C5H10N2O6 (P21): calculated and measured properties

### Volume
| source | value | notes |
|---|---|---|
| experiment | 9.01 Å³/atom | 80 K, diffraction |
| HSE06+D3(BJ) | 9.055 Å³/atom | calculated |
| rVV10 | 8.773 Å³/atom | calculated |
| r2SCAN+rVV10 | 8.54 Å³/atom | calculated |
| r2SCAN+D3(BJ) | 8.673 Å³/atom | calculated |